First-principles data

Ge-III | rev-vdW-DF2 | volume: 21 Å³ per atom [measured: volume = 20.45 Å³/atom (diffraction)]
Ga$_{3}$Al$_{3}$As$_{5}$Sb (#8) | DFT (PBE) | volume: 25 Å³ per atom
Rb2PbClF6 (Fm-3m) | DFT (PBEsol) | volume: 22 Å³ per atom
strontium lead titanium oxide Sr$_{2}$PbTiO$_{6}$ (#123) | DFT (PBEsol) | volume: 13 Å³ per atom
potassium calcium iodide KCaI$_{3}$ (#221) | MACE-MPA-0 (machine-learned potential) | volume: 47 Å³ per atom
Y$_{2}$Zr$_{2}$O$_{7}$ pyrochlore, -0.8% biaxial strain in the (001) plane | r2SCAN+rVV10 | volume: 13 Å³ per atom
titanium molybdenum sulfide TiMo$_{3}$S$_{8}$ (#187) | GFN1-xTB (tight binding) (remark: doubtful: it relaxed to a cell whose proportions differ from the given one's by over 8%) | volume: 18 Å³ per atom
YPb3 (Pm-3m) | DFT (PBEsol) | volume: 28 Å³ per atom [measured: volume = 28.05 Å³/atom (diffraction)]
CuPt-ordered Ga2PAs (R3m) | GFN1-xTB (tight binding) | volume: 23 Å³ per atom
YLuAl2O6 (I-42m, #121) | DFT (r2SCAN) | volume: 10 Å³ per atom
Na$_{2}$FCl (#166) | DFT (PBEsol) | volume: 17 Å³ per atom
trigonal Te (P3221), at 0.5 GPa | DFT-LDA | volume: 32 Å³ per atom [measured: Te (P3221) at ambient pressure: volume = 33.77 Å³/atom (diffraction)]